Computed values

We ran PBE on the barium titanium telluride BaTiTe₃ in P6₃/mmc, no. 194 and found that its V/N is 33 Å³ per atom.
We ran LAK on the Ir-Cu-Al compound IrCuAl₂ in P4/mmm, no. 123 (external pressure of 2 GPa) and found that its V/N is 13 Å³ per atom.
We ran LDA on the La-Cd compound LaCd₃ in Fm-3m, no. 225 (external pressure of 3 GPa) and found that its V/N is 22 Å³ per atom.
When ordered Cd₀.₂₅Zn₀.₇₅S in P3m1, no. 156 (biaxially strained by -0.75% in the (10-10) plane) is calculated with PET-MAD-S 1.6+D3(BJ) (machine-learned potential), the V/N is 20 Å³ per atom.
We ran Stillinger-Weber (force field) on Cd2SSe in Cm (Cm order with 56% unlike pairs) and found that its V/N is 26 Å³ per atom.
We ran PBE on Ga3AlO6 in R3 (+1.5% biaxial strain in the (0001) plane) and found that its V/N is 10 Å³ per atom.
When Na2AgCuO4 in Amm2 (+1% biaxial strain in the (100) plane) is calculated with SevenNet-0 (machine-learned potential), the V/N is 15 Å³ per atom.
When fcc nickel (non-spin-polarized) is calculated with PBEsol, the V/N is 10 Å³ per atom. In experiments on Ni (Fm-3m), the volume is 10.94 Å³/atom (diffraction).
When the lanthanum lutetium tantalum sulfide LaLuTa₂S₈ in Cm, no. 8 is calculated with PET-OMat-S (machine-learned potential), the V/N is 24 Å³ per atom.
We ran PET-MAD-S 1.6 (machine-learned potential) on ordered Zr₀.₅Hf₀.₅O₂ in P-4m2, no. 115 (biaxially strained by -1% in the (001) plane) and found that its V/N is 11 Å³ per atom.
When Rb2VCS in P-6m2 is calculated with PBEsol, the V/N is 23 Å³ per atom.
We ran GFN1-xTB (tight binding) on ZB gallium arsenide and found that its V/N is 24 Å³ per atom. Measurements on it find a volume of 22.59 Å³/atom (diffraction).